First-principles data

1. hexagonal copper(II) selenide, +3% (0001) biaxial strain: PET-MAD-S 1.6 (machine-learned potential) cell volume per atom 20.8 Å^3/atom; vs expt.: unstrained CuSe (P63/mmc): volume 19.31 Å³/atom (diffraction)
2. RuCo3Si8 (R-3m), at 4 GPa: PBEsol cell volume per atom 12.8 Å^3/atom